[PBEsol] scandium gallium nitride Sc₂GaN₃ (space group P-3m1, trigonal): theoretical band-gap energy = 0.76 eV
[PBE] Al3N2As (space group P3m1), on the lattice of Al3N2P: theoretical band-gap energy = 0.00 eV
[PBEsol] magnesium cadmium zinc oxide Mg₂CdZnO₄ (space group P4/mmm, tetragonal): theoretical band-gap energy = 0.18 eV
[HSE06@PBE] Na₂SeO (space group P-6m2, hexagonal): theoretical band-gap energy = 1.33 eV
[HSE06@PBE] PbSiC₂ (space group P-4m2, tetragonal), in the SnSiC₂ lattice: theoretical band-gap energy = 1.89 eV
[rVV10] WReS2Se2 (space group P3m1): theoretical band-gap energy = 0.00 eV
[rVV10] AlB₃N₄ (space group Amm2, orthorhombic): theoretical band-gap energy = 2.45 eV
[PBE] wurtzite SiGe (space group P63mc): theoretical band-gap energy = 0.37 eV; vs experiment: Si0.5Ge0.5 (alloy, amorphous): optical gap = 1.45 eV (film, hydrogenated a-Si,Ge:H, about 50 at.% Ge, glow discharge, Tauc plot)
[HSE06@PBE] AlAsO₄ (space group I-4, tetragonal), ε_biax = -0.8% in the (001) plane: theoretical band-gap energy = 6.37 eV
[PBE] Fe₂Ni₅ intermetallic (space group C2/m, monoclinic), ε_biax = +1.5% in the (001) plane: theoretical band-gap energy = 0.00 eV
[PBE0] ordered Sn₀.₁₂₅Ge₀.₁₂₅Si₀.₇₅ (space group R3m, rhombohedral): theoretical band-gap energy = 1.37 eV
[PBEsol] NaCl-type SrTe: theoretical band-gap energy = 1.55 eV; vs experiment: smallest direct gap = 3.6 eV (optical spectroscopy)
[LDA] scandium lead tantalum oxide ScPb₂TaO₆ (space group Amm2, orthorhombic), +1% uniaxial strain parallel to [001]: theoretical band-gap energy = 2.79 eV
[HSE06] PbTe₂O₅ (space group P2₁/c, monoclinic): theoretical band-gap energy = 3.77 eV
[PBE] marcasite-type CoSb₂, -1% uniaxial strain parallel to [010]: theoretical band-gap energy = 0.00 eV; vs experiment: unstrained CoSb2 (P21/c): band gap = 0.17 eV (thermal gap)
[r2SCAN] barium hafnium lead oxide Ba₂HfPbO₆ (space group P4/mmm, tetragonal): theoretical band-gap energy = 1.88 eV
[PBE] V2HF (space group P-4m2), on the lattice of Ti2HF: theoretical band-gap energy = 0.00 eV
[PBE] MnZnPI (space group Cm, monoclinic), ε_biax = +0.75% in the (010) plane: theoretical band-gap energy = 0.00 eV
[PBE0] AuI (space group P42/ncm): theoretical band-gap energy = 2.56 eV
[vdW-DF] Sb₃B₅N₈ (space group P3m1, trigonal): theoretical band-gap energy = 0.00 eV
[LDA] α-cristobalite SiO₂ (space group P4₃2₁2, tetragonal): theoretical band-gap energy = 5.31 eV; vs experiment: SiO2 (P3221): optical gap = 8.5 eV (the onset of absorption, not the exciton's peak, at 80 K, by optical absorption, on a single crystal)
[PBE] cesium rubidium manganese chloride CsRbMnCl₄ (space group I4mm, tetragonal), (110)-layered antiferromagnetic order: theoretical band-gap energy = 2.43 eV
[PBEsol] SnSi3Ge4 (space group Amm2), -3% biaxial strain in the (001) plane, other dimensions held: theoretical band-gap energy = 0.00 eV
[PBE] Rb₄FeSbCl₁₂ (space group P4/mmm, tetragonal), ε_biax = -1% in the (001) plane (remark: doubtful: the gap is so narrow that the bands may be crossed or inverted): theoretical band-gap energy = 0.06 eV
[vdW-DF-cx] hafnium zirconium aluminum nitride HfZr₂Al₂N₅ (space group R-3m, rhombohedral), in the HfZr₂V₂N₅ lattice: theoretical band-gap energy = 0.00 eV
[PBEsol] Hf₂SnGeO₈ (space group Cmmm, orthorhombic): theoretical band-gap energy = 1.93 eV
[HSE06@PBE] Li2ZrWO6 (space group R3), -4.5% biaxial strain in the (0001) plane, other dimensions held: theoretical band-gap energy = 5.08 eV
[r2SCAN] hafnium tungsten oxide HfWO₄ (space group P2₁/c, monoclinic): theoretical band-gap energy = 0.00 eV
[HSE06@PBE] gray Se: theoretical band-gap energy = 1.52 eV; vs experiment: band gap = 1.8 eV (298 K)
[HSE06@PBE] LiICl2 (space group R-3m), at 3 GPa: theoretical band-gap energy = 2.18 eV
[LDA] ordered Zr₀.₇₅Ti₀.₂₅N (space group Pmmm, orthorhombic), biaxially strained by +1.6% in the (010) plane, cell otherwise fixed: theoretical band-gap energy = 0.00 eV
[r2SCAN] ordered Ca₀.₂Sr₀.₈ (space group R-3m, rhombohedral): theoretical band-gap energy = 0.00 eV